Compound & Symmetry & Method & Volume [Å³ per atom] & measured \\
\hline
cubic perovskite BaIrO$_3$ & - & revTPSS & 13 & volume = 13.79 Å³/atom (diffraction) \\
NdAlO$_3$ & R$\bar{3}$c, No. 167 & revPBE+D3 & 11 & volume = 10.69 Å³/atom (diffraction) \\
CsCl-type HfRu & - & hybrid DFT (HSE06) & 17 & volume = 16.77 Å³/atom (diffraction) \\
BiMg$_2$VO$_6$ & Pnma, No. 62 & r²SCAN+D4 & 13 & - \\
Na$_2$Ta$_4$O$_{11}$ & R$\bar{3}$c, No. 167 & r²SCAN+D3 & 12 & volume = 11.99 Å³/atom (diffraction) \\
RhSi & P2$_1$/c, No. 14 & AM05 & 13 & volume = 13.04 Å³/atom (diffraction) \\
CsTmZnTe$_3$ & Cmcm, No. 63 & RPBE & 40 & volume = 34.86 Å³/atom (153 K, diffraction) \\
Tl$_3$AsS$_4$ fangite & - & DFT (PBEsol) & 27 & volume = 27.39 Å³/atom (diffraction) \\